Task: estimate the vdW-DF3-opt2 result for XA-type Fe₂CoSi.
Answer: net spin moment 1.23 μ_B/atom
When it is measured, the saturation moment per atom is 1.3 μB (polycrystal, 1.8 K, SQUID magnetometry).

Task: estimate the BEEF-vdW result for cubic FeO in Fm3̄m (remark: in its own antiferromagnetic order).
Answer: net spin moment 0.00 μ_B/atom

Q: What does PBE+D3 give for clinopyroxene LiCrGe₂O₆ in P2₁/c (remark: in its own antiferromagnetic order)?
A: The net spin moment is 0.00 μ_B/atom.

Task: estimate the r2SCAN+rVV10 result for cubic Eu₃S₄ in I4̄3d.
Answer: net spin moment 2.71 μ_B/atom

Q: What does r2SCAN0 give for β-Ti3Au in Pm-3n (remark: in its own antiferromagnetic order)?
A: The net spin moment is 0.00 μ_B/atom.

Q: What does revTPSS give for TaMn₂ Laves phase (remark: in its own antiferromagnetic order)?
A: The net spin moment is 0.00 μ_B/atom.

Q: What does r2SCAN give for layered perovskite Sr₂RuO₄?
A: The net spin moment is 0.29 μ_B/atom.

Task: estimate the HSEsol result for cubic Laves phase TmPt₂ (remark: 4f moments left out).
Answer: net spin moment 0.00 μ_B/atom

Q: What does r2SCAN+rVV10 give for pyrite-type NiSe₂ in Pa3̄ (remark: in its own antiferromagnetic order)?
A: The net spin moment is 0.00 μ_B/atom.

Q: What does HSE06 give for orthorhombic BaCoF₄ in Cmc2₁ (remark: in its own antiferromagnetic order)?
A: The net spin moment is 0.00 μ_B/atom.

Q: What does revPBE+D3 give for rock-salt VN?
A: The net spin moment is 0.00 μ_B/atom.

Task: estimate the revPBE+D3 result for C15 HfZn2 in Fd-3m.
Answer: net spin moment 0.27 μ_B/atom

Task: estimate the MS2 result for orthorhombic Cr₃B₄ in Immm.
Answer: net spin moment 0.32 μ_B/atom

Task: estimate the BLYP result for A15 Nb₃Ge in Pm3̄n.
Answer: net spin moment 0.00 μ_B/atom

Q: What does optB86b-vdW give for B2 HfRh?
A: The net spin moment is 0.00 μ_B/atom.

Q: What does optB88-vdW give for C15 CeAl₂?
A: The net spin moment is 0.33 μ_B/atom.

Task: estimate the MS2 result for orthorhombic CeRhAs in Pnma.
Answer: net spin moment 0.00 μ_B/atom

Q: What does PBE give for FeB-type LaSi?
A: The net spin moment is 0.00 μ_B/atom.

Q: What does HSE06 give for olivine Co₂SiO₄?
A: The net spin moment is 0.21 μ_B/atom.

Q: What does r2SCAN+rVV10 give for cubic Ti₄Ni₂O in Fd3̄m?
A: The net spin moment is 0.39 μ_B/atom.

Q: What does PBE+D3 give for CdCl2-type CoCl2 in R-3m (remark: D3 may have made this false; in its own antiferromagnetic order)?
A: The net spin moment is 0.00 μ_B/atom.

Q: What does vdW-DF-cx give for C14 ScFe2 in P63/mmc?
A: The net spin moment is 0.82 μ_B/atom.
Experimentally, it has a net moment of 0.773 μB/atom (at 4 K, from magnetisation isotherms, on a powder).

Q: What does r2SCAN+D3 give for monoclinic V₆O₁₃ in C2/m?
A: The net spin moment is 0.21 μ_B/atom.

Task: estimate the vdW-DF-cx result for CsCl-type HoRh (remark: 4f moments left out).
Answer: net spin moment 0.00 μ_B/atom